DFT results

compound, symmetry, case, experimental value, theory, result
Cr2O3, R-3c, "+1% biaxial strain in the (0001) plane, other dimensions held", "Cr2O3 (corundum, R-3c): smallest direct gap 3.2 eV (film, 300 K, UV-Vis-IR absorption)", DFT-PBEsol, "calculated direct gap Eg,dir 1.488 eV"
Sn3Ge, P-4m2, -1.6% biaxial strain in the (001) plane, -, GFN1-xTB (tight binding), lowest q = 0 optical phonon frequency ν_opt (minus sign if imaginary) 15.03 cm-1
TaMoS4, P-6m2, +3.6% biaxial strain in the (0001) plane, -, PBE+D3(BJ), εzz (z normal to the (0001) plane) -0.807 %
MgZnGe2O6, R3, +1.5% biaxial strain in the (0001) plane, -, DFT-PBEsol, V/N 10.1 Å³/atom
KNi4Ga2, I4/mcm, -, -, DFT-PBE, ΔEf -0.08 eV/atom
BaSr2Sn3O9, P4/mmm, -1.6% biaxial strain in the (001) plane, -, DFT-PBEsol, hole eff. mass (directional harmonic avg.) 1.358 m_e; ΔE vs. the undeformed cell 8.130 meV/atom; average in-plane stress (tensile positive) -5.879 GPa
PbZrCl6, Pmma, -, -, DFT (LDA), V/N 25.0 Å³/atom
Sr2ZrRuO6, C2/m, "+3% uniaxial strain along [100], other dimensions held", -, DFT-PBEsol, DOS near EF (about ±0.2 eV) 0.283 states/eV per atom; spin polarisation near the Fermi level -95.74 %; largest on-site spin moment 1.345 μB
Li2SnN2, P-3m1, -, -, MACE-MPA-0 (machine-learned potential), V/N 10.4 Å³/atom
Yb3SnO, Pm-3m, -, a = 4.837 Å (diffraction), DFT-PBEsol, crystallographic density Dx 10.74 g/cc; nearest-neighbor distance averaged over all atoms 2.522 Å; a-axis length 4.658 Å; ⟨d⟩ from the Yb site to its 2 NNs 2.329 Å
Sc4AlN5, Immm, +4.5% biaxial strain in the (001) plane, -, WC, ΔE vs. the undeformed cell 62.41 meV/atom; average in-plane stress (tensile positive) 19.32 GPa
TaNb3N4, Pmm2, +3% uniaxial strain along [010], -, HSE06@PBE, calculated energy gap 0.97 eV